compound, symmetry, case, method, remark, result, observed
Ru4GeSi3, R3, "As substituting for Ge, 1 in 4", revTPSS, -, theoretical largest energy gap near the Fermi level 0.218 eV; theoretical occupied-unoccupied gap 0.000 eV, -
RhCo2, P-6m2, -, vdW-DF-C09, doubtful: it includes the strain energy of another functional's geometry, ΔH_f 0.09 eV/atom, -
yttrium(III) phosphate, -, "(100) slab, thickness of about 10 Å, with substitution of the outermost O by S", PBE0@PBE, -, CBM depth below vacuum 1.80 eV, -
InAlO3, Cm, -, SevenNet-l3i5 (machine-learned potential), -, ΔH_f -2.13 eV/atom, -
cubic titanium(IV) carbide, -, "(110) facet, slab thickness = 7.7 Å", GGA-PBE, -, DOS near E_F (about ±0.2 eV) 0.431 states/eV per atom, -
α-lithium aluminium oxide, "R-3m, no. 166", "P-for-O substitution, -0.75% biaxial strain in the (0001) plane (cubic {111}), 1 in 14 substituted", mBJ, -, net spin magnetization integrated over the cell 1 μ_B; largest local magnetic moment (spin contribution) 0.408 μ_B, -
SiGe, "P3m1, no. 156", "neutral Ge-on-Si antisite, 36-atom simulation cell, Si-rich chemical potentials", DFT-LDA, doubtful, formation enthalpy -0.06 eV, -
Nb₂V₂CN₃, "Cm, no. 8", -, GGA-PBE, -, DOS near E_F (about ±0.2 eV) 0.466 states/eV per atom, -
hexagonal gallium monotelluride, -, -, PBEsol+D3(BJ), doubtful, DOS near E_F (about ±0.2 eV) 0.016 states/eV per atom, -
Mo3InTe3, P63/m, "Se substituting for Te, 16.7% Se", PBEsol0, -, theoretical occupied-unoccupied gap 0.000 eV, -
HfSTe, -, "Bi-for-Te substitution in a sheet, x_Bi = 25%", DFT-LDA, doubtful, electron work function 5.11 eV, -
cadmium monosulfide, "P6₃/mmc, no. 194", -, DFT-LDA, -, theoretical E_g 0.48 eV, "CdS (wurtzite, P63mc): band gap = 2.42 eV (at Γ)"
Ga₄Al₂AsN₃P₂, "C2, no. 5", -, GGA-PBE, -, volumetric mass density 4.494 g/cm³; average nearest-neighbour interatomic distance 2.088 angstrom; cell parameter a 5.074 angstrom; unit-cell parameter b 14.71 angstrom; length of lattice vector c 5.066 angstrom; β (conventional cell) 90.52 degrees, -
β-GaSe, P63/mmc, "sheet, 1 layer", PBE+D3, -, theoretical lowest direct band-gap energy E_dir 2.324 eV, "bulk GaSe (P63/mmc): smallest direct gap = 1.97 eV (powder, diffuse reflectance)"
magnesium metagermanate, "C2/m, no. 12", -, WC, doubtful: it includes the strain energy of another functional's geometry, ΔH_f -2.08 eV/atom, "MgGeO3 (phase not stated): formation enthalpy = -1208.3 kJ/mol, or -2.5046 eV/atom (298 K)"
Cu3Au-type PdCu₃, -, "(111) facet, slab thickness = 4.3 Å", GGA-PBE, -, DOS near E_F (about ±0.2 eV) 0.443 states/eV per atom, -
Fe₂Mn, "I4/mmm, no. 139", "(001) facet, slab thickness = 21.1 Å", MACE-MPA-0 (machine-learned potential), -, E_surf 2.75 J/m^2, -
molybdenum digermanide, -, "(001) slab, thickness of about 12 Å, with substitution of the outermost Ge by Al", PBEsol+SOC, -, electron work function 3.55 eV, -
Ag2InGaTe4, I-4, -, r²SCAN, -, bulk modulus 44 GPa, -
antiperovskite Y₃TlC, -, "neutral Y-on-Tl antisite, simulation box of 40 atoms", GGA-PBEsol, -, net spin magnetization integrated over the cell 4.003 μ_B, -
PbSnSeTe, R3m, "(11-20) surface, 8.7 Å film", GGA-PBE, doubtful: it includes the strain energy of another functional's geometry, E_surf 0.21 J/m^2, -
Zr₃Al, "Pm-3m, no. 221", "(111) facet, slab thickness = 10.1 Å", DFT-LDA, doubtful: it includes the strain energy of another functional's geometry, E_surf 1.91 J/m^2, -
hafnium zirconate, "I4₁/a, no. 88", "Y-for-Zr substitution, 1-in-4 replacement", GGA-PBE, -, theoretical largest energy gap near the Fermi level 4.282 eV; theoretical occupied-unoccupied gap 0.000 eV, -
chalcopyrite silver indium disulfide, -, "(110) facet, slab thickness = 4.2 Å", r²SCAN, -, theoretical lowest direct band-gap energy E_dir 2.434 eV, "bulk AgInS2 (chalcopyrite, I-42d): band gap = 1.9 eV (direct, at unspecified low temperature, electroreflectance)"
HfTaN2, P-6m2, "(11-20) surface, 6.0 Å film", PET-OMAD-S (machine-learned potential), -, E_surf 2.48 J/m^2, -
HfZr₃Ni₇Ge₆, "R-3m, no. 166", -, GGA-PBE, -, ΔH_f -0.61 eV/atom, -
Mo₂SBr₂, "Cmcm, no. 63", "Te-for-Br substitution (2-fold site), 1-in-12 replacement", rVV10, "doubtful: the moment doesn't fit the electron count, so bands are partly filled on this k-mesh", net spin magnetization integrated over the cell 0.746 μ_B; largest local magnetic moment (spin contribution) 0.213 μ_B, -
Pt₁₀In₂AsP, "Pmmm, no. 47", -, GGA-PBE, -, theoretical E_g 0.00 eV, -
La₂AlGaO₆, "R-3, no. 148", -, HSE, -, theoretical E_g 5.97 eV, -
Zn₄S₃O, "P-43m, no. 215", "neutral vacancy on the Zn sublattice, 32 atoms per supercell, pure elements as reference", SevenNet-l3i5 (machine-learned potential), -, formation enthalpy 3.50 eV, -
zinc monoxide, "P4₂/mnm, no. 136", "(100) facet, slab thickness = 5.6 Å", DFT-LDA, -, E_vac − E_VBM 5.67 eV, ZnO (P63mc): ionisation energy = 8 eV (approximate)
Ir2Zn11, I-43m, "neutral Zn-on-Ir antisite, 26-atom cell, Ir-rich", GGA-PBEsol, doubtful, formation enthalpy 1.12 eV, -